DFT results

With r2SCAN, we obtain for AgP₂BiS₆ (P-1) a lattice parameter along the a axis of 6.456 Å, a unit-cell edge length b of 7.348 Å and a unit-cell parameter c of 9.811 Å. Measurements on it find a = 6.383, b = 7.144, c = 9.537 Å (single crystal, 298 K, single-crystal X-ray diffraction, on the paper's own axes).
Calculations on substitutional Ru on the Nb site in NbVO₅ (Pnma) (1 out of 4) with r2SCAN yield a lattice parameter along the a axis of 11.83 Å, a unit-cell edge length b of 5.523 Å, a unit-cell parameter c of 6.922 Å, an average of the 6 shortest interatomic distances from the doping site of 1.916 Å and a volumetric strain based on volume per atom of -2.041 %.
Calculations on Mo substituting for Zr (15-fold site) in MgZr3N (Cmcm) (1 in 18) with HISS yield a DOS near EF (about ±0.4 eV) of 0.416 states/eV per atom.
Calculations on AlAsSiS (P3m1) with rVV10 yield an elastic stiffness coefficient c13 of 13.43 GPa, an elastic stiffness coefficient c33 of 32.24 GPa, an elastic stiffness coefficient c44 of 7.80 GPa and a ν_VRH of 0.261.
Calculations on Au₂Ag₃(100) (Fdd2) (d_slab = 9.7 Å) with PET-OMAD-S (machine-learned potential) (remark: doubtful: the cells may differ in a second way, such as a distortion that only some of them made, so their differences needn't come from the stated change) yield a surface energy of 0.85 J/m^2.
Calculations on Li₂CdSiSe₂STe (Cm) with HSE12 (remark: doubtful: it includes the strain energy of another functional's geometry) yield a ΔE_mix vs. Cm Li₂CdSiSe₃Te and Cm Li₂CdSiS₃Te of -3.328 meV/atom.
With TASK, we obtain for a sheet of WMoSe2Te2 (C2/m) (2 layers) an electron affinity of 2.97 eV.
Calculations on the (100) surface of ScPtAg (P4/nmm) (8.7 Å film) with HSEsol+SOC (remark: doubtful: it includes the strain energy of another functional's geometry) yield a surface energy of 1.66 J/m^2.
With PBEsol, we obtain for the (11-20) surface of LaPdAuIn (R3m) (9.4 Å film) a DOS near EF (about ±0.2 eV) of 0.613 states/eV per atom.
With HSE06, we obtain for the (100) surface of Cs2N3Br (P4/mbm) (9.4 Å film) a theoretical Eg of 4.78 eV.
Calculations on substitutional N on the C site in MgZr₃C₂ (P6₃/mmc) (1 out of 12) with r2SCAN yield a DOS near EF (about ±0.4 eV) of 0.506 states/eV per atom.
With r2SCAN, we obtain for LaLuNb₂O₈ (P2) a lattice parameter along the a axis of 5.168 Å, a unit-cell edge length b of 5.556 Å and a unit-cell parameter c of 5.379 Å.